hexagonal NbCrAlC [P-6m2, hexagonal] by PET-OMat-S (machine-learned potential) (remark: without LO-TO splitting) → top zone-centre optical mode 622 cm^-1
NaYZnN2 [I4mm] by DFT (PBE) (remark: without LO-TO splitting) → top zone-centre optical mode 775 cm^-1
monoclinic MnFe3 [C2/m, monoclinic] by PET-OMat-S (machine-learned potential) (remark: without LO-TO splitting) → top zone-centre optical mode 249 cm^-1
tetragonal Si3GeSn2 [I-4m2, tetragonal] by DFT (PBEsol) (remark: without LO-TO splitting) → top zone-centre optical mode 369 cm^-1
PtInGa [F-43m] by DFT (PBE) (remark: without LO-TO splitting) → top zone-centre optical mode 151 cm^-1
tetragonal Nb2Cr2CN [P4mm, tetragonal] by DFT (PBEsol) (remark: without LO-TO splitting) → top zone-centre optical mode 643 cm^-1
trigonal Ga3Sc2AlN6 [P31m, trigonal] by MACE-MPA-0 (machine-learned potential) (remark: without LO-TO splitting) → top zone-centre optical mode 676 cm^-1
Ni3Sn2Bi2 [C2/m] by DFT (PBEsol) (remark: without LO-TO splitting) → top zone-centre optical mode 204 cm^-1
trigonal InGa5As6 [P31m, trigonal] by SevenNet-l3i5 (machine-learned potential) (remark: without LO-TO splitting) → top zone-centre optical mode 228 cm^-1
monoclinic MgCdZn2O4 [Cm, monoclinic] by DFT (PBEsol) (remark: without LO-TO splitting) → top zone-centre optical mode 527 cm^-1
rhombohedral GeBiSbTe4 [R3m, rhombohedral] by rev-vdW-DF2 (remark: without LO-TO splitting) → top zone-centre optical mode 161 cm^-1
rhombohedral SrPbF4 [R-3m, rhombohedral] by SevenNet-0 (machine-learned potential) (remark: without LO-TO splitting) → top zone-centre optical mode 288 cm^-1
Ta2NbTe6 [Cm] by PET-OMAD-S (machine-learned potential) (remark: without LO-TO splitting) → top zone-centre optical mode 263 cm^-1
In2Ga3As5 [C2] by DFT (PBEsol) (remark: without LO-TO splitting) → top zone-centre optical mode 247 cm^-1 [experimental value: In0.4Ga0.6As (alloy, F-43m): highest zone-centre phonon 260 cm⁻¹ (far-infrared reflectivity)]
tetragonal InGa2Al2As5 [I-4m2, tetragonal] by PET-OMAD-S (machine-learned potential) (remark: without LO-TO splitting) → top zone-centre optical mode 369 cm^-1
orthorhombic NiRhCuAl [Pmm2, orthorhombic] by DFT (PBEsol) (remark: without LO-TO splitting) → top zone-centre optical mode 315 cm^-1